Calculated properties

With DFT (LDA), we obtain for C6H8Br2N2Ni in P2/c, No. 13 (cell parameters taken from C6H8Cl2N2Ni) (remark: doubtful) a reciprocal of the direction-averaged inverse hole effective mass of 2.412 m0. Calculations on S4SnTe in P-1, No. 2 (biaxial ε∥ = +1%, (100) plane) with rev-vdW-DF2 yield a reciprocal of the direction-averaged inverse hole effective mass of 1.110 m0, an E(ε) − E(0) of 0.841 meV/atom and an average in-plane normal stress (+ tensile, − compressive) of 0.636 GPa. With BLYP, we obtain for O3PtSr in Imma, No. 74 (remark: doubtful: the gap is so narrow that the bands may be inverted) a reciprocal of the direction-averaged inverse hole effective mass of 1.721 m0. With DFT-PBEsol, we obtain for K2Li3Br5 in C2/m a reciprocal of the direction-averaged inverse hole effective mass of 1.120 m0. Calculations on C4H12Br4FeAs in F-43m, No. 216 ([001], [110] shear strain component = +1.5%) with HSE06+D3 (remark: doubtful) yield a reciprocal of the direction-averaged inverse hole effective mass of 1.565 m0. With DFT-PBEsol, we obtain for anosovite-type N5Ta3 ([001], [010] shear strain component = +6.75%) (remark: doubtful) a reciprocal of the direction-averaged inverse hole effective mass of 0.575 m0. With rev-vdW-DF2, we obtain for HfSe10Sn4 in P-3m1, No. 164 (biaxial ε∥ = +0.5%, (0001) plane) a reciprocal of the direction-averaged inverse hole effective mass of 0.547 m0, an E(ε) − E(0) of 0.441 meV/atom and an average in-plane normal stress (+ tensile, − compressive) of 0.566 GPa. With rev-vdW-DF2, we obtain for S4Sb4Si3Sn in P1, No. 1 a reciprocal of the direction-averaged inverse hole effective mass of 0.659 m0. With DFT-PBEsol, we obtain for BaO12Sr3Zr4 in Amm2, No. 38 (remark: doubtful) a reciprocal of the direction-averaged inverse hole effective mass of 2.009 m0. Calculations on Ba3O9Y4 in R3, No. 146 with DFT-PBEsol yield a reciprocal of the direction-averaged inverse hole effective mass of 1.148 m0. Calculations on As2O3 in R3m, No. 160 (-3% uniaxial deformation along [1-100], cell otherwise fixed) with DFT (LDA) (remark: doubtful: it relaxed to a cell whose proportions differ from the given one's by over 8%) yield a reciprocal of the direction-averaged inverse hole effective mass of 0.592 m0, an E(ε) − E(0) of 7.833 meV/atom and a stress along the uniaxial loading direction (positive for tension) of -5.226 GPa. With r2SCAN+D3(BJ), we obtain for TiPt2S4Te2 in C2/m (remark: doubtful: the gap is so narrow that the bands may be inverted) a reciprocal of the direction-averaged inverse hole effective mass of 0.373 m0. With DFT-PBEsol, we obtain for Cu2MgCl4 in Aem2 (remark: doubtful) a reciprocal of the direction-averaged inverse hole effective mass of 1.573 m0. Calculations on La2O5Si in C2/c, No. 15 (biaxial ε∥ = +1.5%, (001) plane) with DFT (r2SCAN) yield a reciprocal of the direction-averaged inverse hole effective mass of 2.193 m0, an E(ε) − E(0) of 3.269 meV/atom and an average in-plane normal stress (+ tensile, − compressive) of 2.162 GPa. Calculations on Ca2O6PdZr in Fm-3m, No. 225 with OFR2 yield a reciprocal of the direction-averaged inverse hole effective mass of 1.922 m0. With DFT (LDA), we obtain for C10H10Cl2ZnN6O2 in P-1 (on the lattice of C10H10Cl2HgN6O2) a reciprocal of the direction-averaged inverse hole effective mass of 3.823 m0. With HLE17, we obtain for C10H20MgO12 in P-1, No. 2 (at p = 1 GPa) (remark: doubtful) a reciprocal of the direction-averaged inverse hole effective mass of 5.544 m0. Calculations on Ag2AsInS4 in Aem2, No. 39 with DFT (r2SCAN) (remark: doubtful) yield a reciprocal of the direction-averaged inverse hole effective mass of 1.947 m0. With DFT (LDA), we obtain for wurtzite SZn in P63mc, No. 186 a reciprocal of the direction-averaged inverse hole effective mass of 0.432 m0. In experiments on it, the hole mass is 1.4 m_e (along c, top). Calculations on Cl in Cmce, No. 64 with DFT (r2SCAN) (remark: doubtful) yield a reciprocal of the direction-averaged inverse hole effective mass of 7.133 m0. With DFT-PBEsol, we obtain for AgBC4N4 in P-43m, No. 215 (+1.6% uniaxial deformation along [001], cell otherwise fixed) (remark: doubtful) a reciprocal of the direction-averaged inverse hole effective mass of 4.085 m0. With DFT (r2SCAN), we obtain for Ca2Sc2O5 in P4/mmm (remark: doubtful) a reciprocal of the direction-averaged inverse hole effective mass of 1.166 m0. With vdW-DF-cx, we obtain for Cl4F2SnTl2 in C2/m, No. 12 (biaxial ε∥ = -1%, (001) plane) a reciprocal of the direction-averaged inverse hole effective mass of 0.771 m0. Calculations on MgZrIrIn in F-43m with rev-vdW-DF2+SOC yield a reciprocal of the direction-averaged inverse hole effective mass of 0.766 m0.